DFT results

We ran PBEsol on CaF2-type uranium dinitride and found that its average volume per atom is 11.9 Å³ per atom. Experimentally, it has a volume of 12.48 Å³/atom (diffraction).

We ran HISS+SOC on the YAgS$_2$ (1 1 0) surface (No. 12) (11.5 Å film) and found that its EA is 2.65 eV.

When V11Co (Immm) is calculated with MEAM (force field) (remark: without LO-TO splitting), the ω$_{max}$(Γ) is 249 1/cm.

When the (100) surface of Ta4FeCo (I422) (6.0 Å film) is calculated with r²SCAN, the work function is 3.43 eV.

We ran PBEsol on the Ga$_5$As$_4$Sb (1 0 0) surface (No. 82) (18.2 Å film) and found that its EA is 3.85 eV.

We ran HSE06 on the VCoGe (0 1 0) surface (No. 62) (3.6 Å film) and found that its work function is 4.74 eV.

We ran r²SCAN on the (110) surface of NbAu (P4/mmm) (12.0 Å film) and found that its work function is 4.28 eV.

We ran r²SCAN on the B$_2$PAs (1 1 0) surface (No. 122) (6.6 Å film) and found that its VBM depth below vacuum is 5.74 eV.

When Zr substituting for Ti (site 4 of 4) in Hf3Ti4N7 (I4mm) (25% Zr) is calculated with r²SCAN, the a-axis lattice constant is 3.137 Å, the unit cell dimension c is 30.95 Å, the average bond length at the dopant site (6 nearest neighbors) is 2.261 Å and the volume change per atom is 3.308 %.

When Fe$_2$Pd$_8$Sb (No. 12) is calculated with PBEsol, the bulk modulus K is 183 GPa.

We ran HISS on the Rh$_2$NiAl$_4$ (0001) surface (No. 166) (13.3 Å film) and found that its electronic DOS in a window of about ±0.2 eV centered on the Fermi energy is 0.248 states/eV per atom.

We ran r2SCAN+rVV10 on a substitutional Au impurity at the Al site in Co$_2$AlSi$_2$ (No. 164) (1 in 6) (remark: doubtful: it includes the strain energy of another functional's geometry) and found that its substitutional energy is 2.46 eV.

We ran r²SCAN on the (100) surface of stishovite (SiO2) (P42/mnm) (10.5 Å film) and found that its VBM depth below vacuum is 9.04 eV. In experiments on SiO2 (amorphous), the ionisation energy is 9.4 eV.

We ran rev-vdW-DF2 on HfZr$_3$Sn$_2$S$_4$Se$_8$ (No. 8) and found that its calculated band-gap energy is 0.23 eV.

When a nanosheet of MnPt$_2$Se$_6$ is calculated with r2SCAN+rVV10, the VBM depth below vacuum is 5.72 eV.

We ran MACE-MPA-0 (machine-learned potential) on a substitutional Ag impurity at the Pt site (next to 1 Al, 7 Pt and 4 Zn) in Pt$_5$Zn$_2$Al (No. 55) (1 in 20) and found that its substitutional energy is 0.61 eV.

When the V$_2$RhC (11$\bar{2}$0) surface (No. 194) (5.7 Å film) is calculated with LDA (remark: doubtful: it includes the strain energy of another functional's geometry), the surface energy per unit area is 3.51 J/m2.

We ran PBEsol on Ti3Zn (Pm-3m) and found that its average volume per atom is 15.5 Å³ per atom.

When a substitutional Si impurity at the Al site (site 1 of 4) in Ga$_4$Al$_4$N$_7$P (No. 6) (1 in 8) is calculated with PBEsol (remark: doubtful), the substitutional energy is 1.54 eV.

When a neutral Se vacancy (site 2 of 2) in Hf$_2$S$_2$SeTe (No. 1) (24-atom cell) is calculated with HSE06+D3(BJ), the electronic DOS in a window of about ±0.4 eV centered on the Fermi energy is 0.262 states/eV per atom.

When the CaMnIrGe$_2$ (1 0 0) surface (No. 119) (8.0 Å film) is calculated with HISS (remark: doubtful: it includes the strain energy of another functional's geometry), the surface energy per unit area is 1.23 J/m2.

We ran PBEsol on the (001) surface of VW (Imma) (4.3 Å film) and found that its electronic DOS in a window of about ±0.2 eV centered on the Fermi energy is 1.477 states/eV per atom.

When the (100) surface of MgLu2Ge2 (P4/mbm) (10.6 Å film) is calculated with r²SCAN, the mean nearest-neighbor separation is 2.721 Å, the slab thickness between the outermost nuclei is 9.361 Å and the minimum nearest-neighbour distance is 2.529 Å.

We ran LDA on Bi substituting for Ge in ZrNiGe (P4/nmm) (1 in 8) and found that its electronic DOS in a window of about ±0.4 eV centered on the Fermi energy is 0.586 states/eV per atom.